First-principles data

Formula	Space group	System	observed	Functional	Remark	Ionization energy [eV]
La2NiO6Ti	No. 14	(010) facet	-	r²SCAN+U	-	5.9
As2CuPbS5Tl	No. 2	(111) facet	-	r²SCAN+rVV10	-	4.9
Na3SbO4	P2/c	(10-1) surface	-	r²SCAN+rVV10	-	5.4
LiAlSnSe4	I-4	(110) surface	-	r²SCAN+rVV10	-	5.8
O7Sc2Si2	No. 14	(010) facet	-	r2SCAN	-	7.6
CDy2O5	No. 63	(110) facet	-	r2SCAN	4f levels left out	6.7
AlPSZn	No. 160	(11-20) facet	-	r²SCAN+rVV10	-	6.1
FeO4Sr	No. 88	(100) facet	-	r2SCAN	-	6.0
Cs2InAlF6	Fm-3m	(111) surface	-	r2SCAN	-	5.2
Pb2O3	P21/c	(100) surface	-	r2SCAN	-	5.7
GaThSbO6	P312	(11-22) surface	-	r2SCAN	-	6.7
alpha-CdIn2Se4	-	(001) facet	-	r²SCAN+rVV10	-	5.2
HgMgTe2	No. 122	(110) facet	-	r²SCAN+rVV10	-	5.6
Al4GaSb5	No. 82	(120) facet	-	r²SCAN+rVV10	-	5.0
27R-SiC	R3m	(11-20) surface	SiC (cubic, F-43m): ionisation energy 7 eV (photoemission threshold)	r2SCAN	-	5.6
FeIn2S4	P-3m1	(0001) surface	-	r²SCAN+rVV10	-	4.8
cubic double perovskite Ba2MgO6W	-	(110) facet	-	r2SCAN	-	5.8
LiMoS2	No. 2	(101) facet	-	r2SCAN	-	4.5
BaCdGa4O8	No. 162	(0001) facet	-	r2SCAN	-	5.6
Mg4ZnTe5	R3m	(11-20) surface	-	r²SCAN+rVV10	-	5.9
CuAu-type GaInP2	-	(112) facet	-	r²SCAN+rVV10	-	5.5
LaF3	P63/mmc	(0001) surface	LaF3 (P-3c1): ionisation energy 11.7 eV (film, ultraviolet photoemission threshold)	r2SCAN	-	8.8
BBaBiS4	No. 2	(100) facet	-	r2SCAN	-	5.6
Ag2GeMgS4	No. 7	(010) facet	-	r2SCAN	-	6.0
AlGa2N3	No. 44	(010) facet	-	r2SCAN	-	6.0
Rb2S	Pnma	(011) surface	-	r²SCAN+rVV10	-	2.7
Mg4ZnSe5	R3m	(11-20) surface	-	r2SCAN	-	6.2
P2S3	No. 62	(610) facet	-	r²SCAN+rVV10	-	5.5
HfN4Zr2	No. 63	(001) facet	-	r2SCAN	-	5.5
F6InP	No. 148	(11-20) facet	-	r²SCAN+rVV10	-	7.6
BaAu2SnS4	C2221	(011) surface	-	r²SCAN+rVV10	-	5.8
HfF4	C2/c	(31-1) surface	-	r2SCAN	-	10.4